HfZrV2S8 (P2/m) (spins ferromagnetic) was studied in PBE+D3(BJ), where its calculated band gap equals 0.00 eV.

tetragonal Nb2LaAgO7 (I-4m2, #119) (at 5 GPa) was studied in PBEsol, where its calculated smallest direct gap equals 0.543 eV.

trigonal Ga6PAs5 (P3m1, #156) (under biaxial strain of -2.4% in the (10-10) plane) was studied in PBE0@PBE, where its calculated smallest direct gap equals 1.792 eV.

When BiFeO3 (R3c) is measured, the density is 8.4 g/cm³. Within PBE, cubic BiFeO3 is found to have a density of 8.961 g/cm³, a mean distance to the nearest neighbour of 2.095 Å, a lattice constant a of 3.870 Å and a mean distance from the Fe site to its 6 nearest neighbours of 1.935 Å.

Experimentally, unstrained AuMg (CsCl type (B2), Pm-3m) has a = 3.266 Å. B2 AuMg (under biaxial strain of -1.5% in the (111) plane) was studied in PBE, where its lattice constant a equals 3.282 Å, its density equals 10.40 g/cm³, its mean distance to the nearest neighbour equals 2.826 Å, its shortest distance from Au to its first shell of neighbours equals 2.826 Å, its longest distance from Au to its first shell of neighbours equals 2.891 Å and its strain normal to the (111) plane equals 1.052 %.

Measurements on unstrained Ni (Fm-3m) find a volume of 10.94 Å³/atom (diffraction). Within PBE, Ni (-1.5% axial strain in the [110] direction) is found to have a volume of 10.8 Å³ per atom.

Measurements on SnO2 (P42/mnm) at ambient pressure find an electron mass of 0.3 m_e (density-of-states). Within optB88-vdW, pyrite-type SnO2 (Pa-3, #205) (at 8 GPa) is found to have a mean electron effective mass of 0.10 electron masses.

Within PBEsol, FeSi-type RuSi is found to have a volume of 12.9 Å³ per atom.

As measured, Sb (R-3m) has a highest zone-centre phonon of 155.8 cm⁻¹ (single crystal, 7 K, femtosecond pump-probe reflectivity). Within r2SCAN, rhombohedral Sb (remark: without LO-TO splitting) is found to have a highest zone-center phonon frequency of 157 cm⁻¹.

La3TiO6 (P-62m) was studied in SevenNet-l3i5 (machine-learned potential) (remark: without LO-TO splitting), where its highest zone-center phonon frequency equals 578 cm⁻¹.

Experimentally, unstrained AlP (zincblende, F-43m) has a smallest direct gap of 3.63 eV (4 K, optical). Within HSE06, wurtzite AlP (P6_3mc, #186) (+2% axial strain in the [11-20] direction) is found to have a calculated smallest direct gap of 3.026 eV.

CeCuBi (F-43m) was studied in PBEsol, where its mean Fermi velocity equals 0.996 10⁵ m/s and its largest spin moment on one atom equals 0.168 μB.

monoclinic SiGe (Cm, #8) (under biaxial strain of -2% in the (010) plane) was studied in PET-MAD-S 1.6 (machine-learned potential), where its volume equals 20.8 Å³ per atom.

orthorhombic Mo2P3F3 (Cmmm, #65) was studied in PBE, where its lowest optical phonon at the zone centre (negative if imaginary) equals -81.56 cm⁻¹.

rhombohedral Zn4CdS5 (R3m, #160) was studied in PET-MAD-S 1.6 (machine-learned potential), where its lowest optical phonon at the zone centre (negative if imaginary) equals 36.06 cm⁻¹.

trigonal InGa5As6 (P3m1, #156) was studied in GFN1-xTB (tight binding), where its bulk modulus equals 58 GPa.